Calculated properties

LAK gives a substitutional Cd impurity at the Sb site (site 3 of 3) in a sheet of ScSb₃Se₄Te₂ (1 in every 6 substituted) (remark: doubtful) a net spin moment of the cell of 0.001 μB and a largest spin moment on one atom of 0.000 μB. DFT-r2SCAN gives a neutral In vacancy in Cu2InO4 (space group I41/a) (28-atom cell) a density of states within about 0.4 eV of the Fermi level of 0.251 states/eV per atom, a net spin moment of the cell of 0.000 μB and a largest spin moment on one atom of 0.000 μB. DFT-r2SCAN gives a substitutional Lu impurity at the Hf site in HfBa₂O₄ (space group I4/mmm, No. 139) (1 in every 5 substituted) (remark: doubtful) a net spin moment of the cell of 1 μB. DFT-PBEsol predicts that Rb₂TeAt₆ (space group I4/m, No. 87) has an elastic constant C33 of 22.58 GPa, an elastic constant C44 of 3.00 GPa, a Poisson's ratio (Hill average) of 0.363, a longitudinal speed of sound in a polycrystal of 1.736 km/s, a transverse speed of sound in a polycrystal of 0.805 km/s and an elastic Debye temperature of 76.23 K. DFT-PBEsol predicts that the (110) surface of BiInPt₂Ti₂ (space group I-42d, No. 122) (8.8 Å thick film) has a surface energy of 1.59 J/m2. SevenNet-l3i5 (machine-learned potential) predicts that the (010) surface of TaTi₅N₆ (space group C2/m, No. 12) (4.5 Å thick film) has a surface energy of 2.80 J/m2. DFT-HSE06 predicts that a neutral vacancy on the La sublattice in CrCoLa₂O₆ (space group R-3, No. 148) (40-atom cell, chemical potentials of the pure elements) (remark: doubtful: it includes the strain energy of another functional's geometry) has a formation energy of 11.41 eV. HSEsol gives a sheet of Po3Bi2 (space group R-3m) (1 layer) a calculated band gap of 0.79 eV. MS-PBEl predicts that Au₂CuBa₄ (space group C2/m, No. 12) (remark: doubtful: it includes the strain energy of another functional's geometry) has a formation energy of -0.40 eV/atom. DFT-HSE06 gives a (001) slab of ZrMgSb (roughly 7 angstroms thick, using the ordered phase's crystallographic axes) (remark: doubtful) a work function of 3.45 eV. DFT-r2SCAN gives AuCuO₂ (space group P6₃/mmc, No. 194) a density of states within about 0.4 eV of the Fermi level of 0.324 states/eV per atom, a spin polarisation near the Fermi level of -14.03 % and a largest spin moment on one atom of 0.899 μB. PET-MAD-S 1.6 (machine-learned potential) predicts that SnCsSb (space group C2/m, No. 12) has a volume of 42.6 Å³/atom. DFT-r2SCAN gives a substitutional Ga impurity at the Si site in AlMn₂Si (space group P4/mmm, No. 123) (1 in every 8 substituted) a density of states within about 0.4 eV of the Fermi level of 0.741 states/eV per atom, a spin polarisation near the Fermi level of -74.63 %, a net spin moment of the cell of 22.97 μB and a largest spin moment on one atom of 1.654 μB. DFT-r2SCAN predicts that the (001) surface of Ta4NbC5 (space group I4/m) (8.9 Å film) has a mean distance to the nearest neighbour of 2.129 Å, a distance between the film's outermost nuclei of 6.828 Å and a shortest distance between two atoms of 2.036 Å. DFT-HSE06 gives the (001) surface of potassium tetraiodoaurate (space group P2₁/c, No. 14) (13.5 Å thick film) an electron affinity of 4.81 eV. DFT-PBEsol predicts that SrRuOsO6 (space group P312) (remark: doubtful) has a shear modulus (Hill average) of 38.66 GPa, a Young's modulus (Hill average) of 102.8 GPa, an elastic constant C11 of 214.7 GPa, an elastic constant C12 of 130.8 GPa, an elastic constant C13 of 63.44 GPa and an elastic constant C33 of 90.59 GPa. r2SCAN+rVV10+SOC gives SnIn₇As₅Sb (space group P1, No. 1) (near configuration) (remark: doubtful: it includes the strain energy of another functional's geometry) an interaction energy of the pair (negative for attraction) of -0.173 eV. rMS-RPBEl predicts that the (11-20) surface of SrAuAg (space group P-6m2) (11.8 Å film) (remark: doubtful) has a density of states within about 0.2 eV of the Fermi level of 0.282 states/eV per atom. DFT-r2SCAN gives a substitutional Ti impurity at the Cr site in AlRuCrHf (space group F-43m, No. 216) (1 in every 8 substituted) a lattice constant a of 6.292 Å, a mean distance from the doped site to its 8 nearest neighbours of 2.744 Å and a change in volume per atom of 0.646 %. HSEsol gives the (110) surface of Cs5H4Br (space group C2/m) (13.0 Å film) a calculated smallest direct gap of 2.947 eV. PBEsol+U gives Gd4Nb4PO15 (space group P1) a largest spin moment on one atom of 6.883 μB. DFT-PBEsol gives a (100) film of Y2GaSi2 (about 8 Å thick (on the ordered crystal's own axes), with Lu for the outermost Y) a work function of 3.93 eV. DFT-r2SCAN predicts that a neutral vacancy on the Ge sublattice in Ti₃GeN₂ (space group P6₃/mmc, No. 194) (48-atom cell, chemical potentials of the pure elements) has a formation energy of 1.81 eV. vdW-DF-cx predicts that a neutral Ta vacancy (site 1 of 2) in TaTe3 (space group P21/m) (32-atom cell, Ta-rich) (remark: doubtful: it includes the strain energy of another functional's geometry) has a formation energy of 2.37 eV. vdW-DF-cx gives a neutral vacancy on the Mg sublattice (site 2 of 3) in PdMg₅ (space group P4/mmm, No. 123) (24 atoms per supercell) a density of states within about 0.4 eV of the Fermi level of 0.372 states/eV per atom. PET-OMat-S (machine-learned potential) gives CaSn2 (space group R-3m) an elastic constant C44 of 22.78 GPa and a Poisson's ratio (Hill average) of 0.289. vdW-DF-C09 predicts that Hg substituting for Al (site 1 of 2) in Ta2Ru5Al3 (space group P-1) (1 in 9) has a density of states within about 0.4 eV of the Fermi level of 0.436 states/eV per atom. DFT-r2SCAN predicts that the (001) surface of CuCo₆ (space group C2/m, No. 12) (7.3 Å thick film) has a density of states within about 0.2 eV of the Fermi level of 0.843 states/eV per atom, a spin polarisation near the Fermi level of -63.87 % and a largest spin moment on one atom of 2.074 μB. LDA (VWN) gives NbRh3 (space group Pm-3m) (remark: doubtful: the average over energy may be far from the value at the Fermi level itself, and can even change the other way) a density of states within about 0.4 eV of the Fermi level of 0.633 states/eV per atom. DSH gives zinc blende beryllium telluride a calculated widest gap near the Fermi level of 2.972 eV and a calculated gap between filled and empty levels of 2.972 eV. In the lab, BeTe (F-43m) shows a band gap of 2.7 eV (zincblende). DFT-r2SCAN predicts that Al₃Ru₅Ti₂ (space group P2/m, No. 10) has a density of states within about 0.2 eV of the Fermi level of 0.585 states/eV per atom. DFT-r2SCAN predicts that P substituting for O in 2H-ScCuO2 (space group P63/mmc) (1 in 16) has a lattice constant a of 3.242 Å, a lattice constant c of 11.59 Å, a mean distance from the doped site to its nearest neighbour of 1.969 Å and a change in volume per atom of 3.801 %.